sulvanite NbCu3Te4 (P-43m): calculated and measured properties

Lattice constant a
- calculated, r2SCAN: 5.962 Å
- calculated, PBEsol: 5.862 Å
- lab: 5.922 Å (powder, X-ray diffraction)
- lab: 5.923 Å (powder)